Measurements on unstrained SnSe2 (1T layered hexagonal (trigonal), P-3m1) find a band gap of 1.0 eV (optical absorption).
Q: What does HSE03 give for trigonal tin selenide (SnSe2) [No. 164] (on the lattice of PtSe2)?
A: The computed band gap is 0.00 eV.

Task: estimate the GW (G0W0 from PBE) result for Sc2S2Se [I-4m2].
Answer: computed band gap 1.54 eV

When unstrained Ca3WO6 (P21/c) is measured, the band gap is 3.6 eV (powder, diffuse reflectance).
Q: What does LDA give for Ca3WO6 [R-3] (+1% biaxial strain in the (0001) plane)?
A: The computed band gap is 3.20 eV.

Task: estimate the r2SCAN result for Ni2PAs [Amm2] (Amm2 order with 50% unlike pairs).
Answer: computed band gap 0.00 eV

Q: What does HSE06@PBE give for orthorhombic ZrP2S6 [No. 43] (-1.2% biaxial strain in the (100) plane)?
A: The computed band gap is 3.23 eV.

Q: What does HSE03 give for cubic zirconium platinum silicide (ZrPtSi) [No. 216] (-1% biaxial strain in the (001) plane)?
A: The computed band gap is 1.54 eV.

Task: estimate the PBEsol result for tetragonal WGeSi [No. 107].
Answer: computed band gap 0.00 eV

Task: estimate the GLLB-SC result for WSeTe [P-3m1] (+2% biaxial strain in the (0001) plane, other dimensions held).
Answer: computed band gap 0.86 eV

Task: estimate the PBEsol result for orthorhombic Ga3PAsSb [No. 44] (-1.2% uniaxial strain along [001]).
Answer: computed band gap 0.29 eV

Task: estimate the optB88-vdW result for a 2D form of ZrSSe (+3% biaxial strain in its plane).
Answer: computed band gap 1.04 eV

Q: What does PBE give for a 2D form of TaWS3Se (+1% uniaxial strain in its plane, at right angles to a shortest lattice vector)?
A: The computed band gap is 0.00 eV.

Q: What does HSE06+SOC give for tetragonal ordered Mg0.5Cd0.5O [No. 123]?
A: The computed band gap is 1.90 eV.

Q: What does PBE give for monoclinic indium copper oxide (InCu7O4) [No. 12] (remark: doubtful)?
A: The computed band gap is 0.50 eV.

Q: What does r2SCAN give for CuZr [Pm-3m] (+3% biaxial strain in the (111) plane)?
A: The computed band gap is 0.00 eV.

Q: What does r2SCAN give for monoclinic Mg2SnGeO6 [No. 8]?
A: The computed band gap is 0.87 eV.

Task: estimate the PBE result for orthorhombic Mg2Cd2S3Se [No. 65] (+2% biaxial strain in the (010) plane).
Answer: computed band gap 0.00 eV

In the lab, SiO2 (P3221) shows a band gap of 8.9 eV (hexagonal, direct).
Task: estimate the SCAN result for quartz (SiO2) [No. 154].
Answer: computed band gap 6.46 eV

Task: estimate the HSE06 result for monoclinic gallium scandium indium nitride (Ga2ScIn3N6) [No. 5].
Answer: computed band gap 1.95 eV

Task: estimate the HSE06 result for Ba2CeTiO6 [P4/mmm].
Answer: computed band gap 3.95 eV

Q: What does PBE give for trigonal GaBP2 [No. 156]?
A: The computed band gap is 0.37 eV.

Q: What does HSEsol give for rhombohedral K2O6BrCl [No. 160] (+3.6% uniaxial strain along [1-100], other dimensions held)?
A: The computed band gap is 5.90 eV.

Task: estimate the LDA (VWN) result for trigonal ordered Bi2Se0.5S0.5 [No. 156].
Answer: computed band gap 0.00 eV

When SnO2 (P42/mnm) is measured, the band gap is 3.5 eV (n-type electrode).
Task: estimate the LDA result for rutile SnO2 (+0.5% biaxial strain in the (001) plane).
Answer: computed band gap 0.55 eV

Task: estimate the GFN1-xTB (tight binding) result for WTi2VS8 [Cmm2] (remark: doubtful: it relaxed to a cell whose proportions differ from the given one's by over 8%).
Answer: computed band gap 0.00 eV